DFT results

CsCaMnCl6 in C2, monoclinic, I_Cl (site 1 of 3), substituted fraction x = 1/18; SCAN; calculated maximum bandgap in the neighbourhood of the Fermi energy: 1.492 eV; calculated energy separation between the highest filled and lowest empty states: 0.793 eV
V3Cr5 in P4/mmm, tetragonal, (110) facet, d_slab = 8.1 Å; r2SCAN; mean nearest-neighbor separation: 2.400 Å; slab thickness d between the centres of the outermost atoms: 6.059 Å; smallest interatomic separation: 2.342 Å
Hg2Zn3Se3Te2 in Cm, monoclinic, (010) facet, d_slab = 6.3 Å; HSE06; surface energy per unit area: 0.24 J m-2
Pt4S2Se5Te in P3m1, trigonal, neutral V_Se (site 2 of 5), supercell size: 36 atoms; GFN1-xTB (tight binding); D(E) averaged from about 0.4 eV below to about 0.4 eV above EF: 0.354 states/eV per atom
TaW2 in I4/mmm, Mo substituting for W, 1 in 18; HSE06; substitution energy E_sub: -0.13 eV
InGa2B2P5 in R3m; PBEsol; formation energy per atom: -0.06 eV atom⁻¹
TaVSi in P4/nmm; PET-OMat-S (machine-learned potential); formation energy per atom: -0.59 eV atom⁻¹
Nb2Ga3Al3 in P-4m2, Zr substituting for Nb, 1 in 8; HSE06; calculated energy separation between the highest filled and lowest empty states: 0.000 eV
FeCo4 in I4/m, tetragonal, (110) facet, d_slab = 4.4 Å; r2SCAN; workfunction: 4.12 eV
Zr2TiCo3Cu6 in Fmmm, orthorhombic; SevenNet-l3i5 (machine-learned potential); formation energy per atom: -0.16 eV atom⁻¹
stannite-type Cu2HgSnSe4, Be_Sn, substituted fraction x = 1/4; r2SCANh; calculated maximum bandgap in the neighbourhood of the Fermi energy: 0.303 eV; calculated energy separation between the highest filled and lowest empty states: 0.000 eV; vs lab value: undoped Cu2HgSnSe4 (stannite, I-42m): band gap 0.17 eV (300 K, direct)
GeO2 in Ama2, Bi substituting for Ge, 1 in 12; HISS; calculated maximum bandgap in the neighbourhood of the Fermi energy: 2.653 eV; calculated energy separation between the highest filled and lowest empty states: 2.239 eV; total spin magnetic moment of the cell: 1 μ_B; highest spin magnetic moment among all atomic sites: 0.302 μ_B; vs lab value: undoped GeO2 (amorphous): optical gap 5.63 eV
gamma-Ti3O5; HSE06 (remark: doubtful: a missing or small moment may come from starting with too little spin, or none); D(E) averaged from about 0.4 eV below to about 0.4 eV above EF: 0.109 states/eV per atom
GaTaO4 in Pnc2, (010) surface, 11.6 Å film; HSE06; calculated band gap: 4.88 eV; vs lab value: bulk GaTaO4 (P2/c): band gap 4.61 eV (powder, diffuse reflectance)
PdSnS in P2_13, cubic, (001) facet, d_slab = 12.2 Å; PBEsol; calculated direct band gap: 0.274 eV
Sc6Ag5Sn in Immm, (001) surface, 21.7 Å film; vdW-DF2; workfunction: 3.99 eV